Calculated properties

Formula  Space group  System  Functional  Remark  Volume [Å³ per atom]  expt.
4H-CSi  P6<sub>3</sub>mc  -  PET-OMat-S (machine-learned potential)  -  10.5  CSi (24-layer polytype, R3m): volume = 10.37 Å³/atom (diffraction)
N<sub>6</sub>Nb<sub>5</sub>Zr  Cmmm  pressurized to 12 GPa  PBE  -  10.6  -
Al<sub>3</sub>AsSb<sub>2</sub>  Imm2  -  PBE  -  27.8  -
ferroelectric orthorhombic HfO<sub>2</sub>  -  [100] axis strained uniaxially by +1%  CHGNet 0.3.0+D3(BJ) (machine-learned potential)  -  11.2  unstrained HfO2 (P21/c): volume = 11.53 Å³/atom (diffraction)
GeO  P4/nmm  pressurized to 1.5 GPa  rev-vdW-DF2  -  13.8  -
O<sub>4</sub>TaY  P-4m2  pressurized to 16 GPa  MACE-MPA-0 (machine-learned potential)  doubtful  10.8  O4TaY (P2/c) at ambient pressure: volume = 12.25 Å³/atom (diffraction)
MoSe<sub>4</sub>W  P-6m2  -  CHGNet 0.3.0+D3(BJ) (machine-learned potential)  -  19.9  -
marcasite-type FeSe2  Pnnm  -  PBE  -  16.7  volume = 16.52 Å³/atom (198 K, diffraction)
AlB<sub>3</sub>N<sub>4</sub>  Pm  -  GFN1-xTB (tight binding)  -  8.0  -
As<sub>3</sub>In<sub>4</sub>P  Cmmm  -  PBE  -  23.1  -
Ag<sub>3</sub>Cu<sub>2</sub>In  P-6m2  (0001) in-plane biaxial strain of +3%  PW91  -  17.4  -
Al₄Te₂SeS  P3m1  -  PBE+D3(BJ)  -  26.6  -
Cu<sub>4</sub>In<sub>3</sub>Sn  Pmm2  [001] axis strained uniaxially by +2.4%  r2SCAN  -  17.8  -
AsIn<sub>2</sub>P  P-4m2  (100) in-plane biaxial strain of -1%  LDA  -  25.8  -
dhcp Al  P63/mmc  +1% biaxial strain in the (0001) plane  PBEsol  -  16.3  unstrained Al (Fm-3m): volume = 16.41 Å³/atom (diffraction)
CGe<sub>3</sub>PbSi<sub>3</sub>  Pmm2  -  GFN1-xTB (tight binding)  -  21.4  -
GeO<sub>4</sub>Zr  Pmn2<sub>1</sub>  (100) in-plane biaxial strain of +3%  rigid-ion Morse (force field)  -  11.5  unstrained GeO4Zr (I41/a): volume = 10.41 Å³/atom (diffraction)
AlAs<sub>2</sub>In  Amm2  -  r2SCAN  doubtful  20.8  -
RbAlHf2S5O  Amm2  -  PBE  -  23.2  -
Al<sub>8</sub>AsP<sub>7</sub>  R3m  -  LDA  -  20.3  -
Ag<sub>3</sub>Pd<sub>3</sub>Sn<sub>2</sub>  Pmm2  -  PET-OMat-S (machine-learned potential)  -  17.7  -
O<sub>4</sub>Pb<sub>3</sub>Zn  P4mm  [100] axis strained uniaxially by +0.5%  PET-OMAD-S+D3(BJ) (machine-learned potential)  -  16.8  -
CuMg<sub>2</sub>  P6<sub>2</sub>22  [1-100] axis strained uniaxially by -2%  PBEsol  -  17.5  unstrained CuMg2 (Fddd): volume = 18.22 Å³/atom (diffraction)
PbSi2C3  P63mc  -3% biaxial strain in the (11-20) plane  PET-OMat-S (machine-learned potential)  -  12.4  -
tetradymite-type Sb<sub>2</sub>SeTe<sub>2</sub>  -  -  rev-vdW-DF2  -  31.7  volume = 30.32 Å³/atom (302 K, diffraction)
O<sub>5</sub>Sc<sub>2</sub>Zn<sub>2</sub>  P6<sub>3</sub>/mmc  (11-20) in-plane biaxial strain of -1.5%  rigid-ion Morse (force field)  -  12.2  -
S<sub>4</sub>TiZr  P-4m2  pressurized to 16 GPa  PET-OMat-S (machine-learned potential)  -  17.2  -
O<sub>4</sub>SiSn  Cmmm  pressurized to 2 GPa  rigid-ion Morse (force field)  -  10.0  -
Ba2ZrSnO6  P4/mmm  at 5 GPa  PBEsol  -  13.9  -
O<sub>5</sub>SnW  I4mm  -  r2SCAN  -  18.6  -
MgO<sub>2</sub>Zn  P-4m2  (001) in-plane biaxial strain of +2.4%  PBEsol  -  11.9  -
HfO<sub>8</sub>Si<sub>2</sub>Zr  C222  -  SevenNet-0+D3(BJ) (machine-learned potential)  -  11.6  -